Compound, Symmetry, Case, Functional, Remark, Volume per atom [Å^3/atom], expt.
CuLi3O12V4, C2, -, PBE+U, -, 16.3, -
C3Sn5, P-43m, -, BLYP, -, 22.9, -
CoCuIn2, P4/mmm, -, PBEsol, not the ground state, 15.5, -
CdPbSe2, P4mm, -, rev-vdW-DF2, -, 27.7, -
Ga3InO6, Cm, -, PBEsol, -, 11.4, -
CoPt3Ni2Cu6, Pmm2, -, PBEsol, -, 12.2, -
Ba2YNbO6, Fm-3m, -, PET-OMAD-S (machine-learned potential), -, 14.9, volume = 14.99 Å³/atom (diffraction)
BaHgPb, C2/m, (001) in-plane biaxial strain of +1.5%, r2SCAN, -, 34.2, -